Computed values

- Ga2TeSe [P3m1], 2D form, 2 layers: PBE+D3(BJ) cleaving energy 0.3 J/m²
- HfZrGe2O8 [I-4]: SevenNet-l3i5 (machine-learned potential) isotropic shear modulus μ (Hill approximation) 83.80 GPa, Young's modulus (Voigt–Reuss–Hill average) 222.1 GPa, single-crystal elastic constant C11 376.3 GPa, single-crystal elastic constant C12 169.1 GPa, single-crystal elastic constant C13 137.8 GPa, single-crystal elastic constant C33 290.1 GPa
- NiMoP2 [P63/mmc], neutral nickel interstitial (Ni_i), 32-atom cell: DFT-PBE DOS near EF (about ±0.4 eV) 0.335 states/eV per atom
- Ga2PAs [Cm], selenium incorporated on the arsenic sublattice (SeAs), under -0.75% of biaxial strain in the (11-20) plane ({110} on the underlying cubic axes), 11.1% Se: DFT (r2SCAN) theoretical largest spacing between adjacent energy levels near the Fermi level 1.453 eV, theoretical gap between the highest occupied and lowest unoccupied levels 0.000 eV [observed: undoped Ga2PAs (alloy, F-43m): band gap 2.0 eV (300 K)]
- (100)-oriented TiVO4 surface [Pmn21], 4.4 Å film: MACE-MPA-0 (machine-learned potential) surface formation energy 1.3 J/m²
- WMoS2Te2 [P3m1], Sc substituting for W, 1 in 4: MACE-MPA-0 (machine-learned potential) (remark: doubtful: it includes the strain energy of another functional's geometry) energy of substitution -1.7 eV
- LaGa2, (10-11)-oriented slab, about 9 Å thick, with Pd for the outermost Ga: DFT-PBEsol theoretical E_gap 0.0 eV
- Cd2SiMoO7 [Cm], neutral oxygen vacancy defect (VO) (site 4 of 5), 33-atom cell, from the pure elements: DFT-PBE (remark: doubtful: it includes the strain energy of another functional's geometry) ΔEf 5.1 eV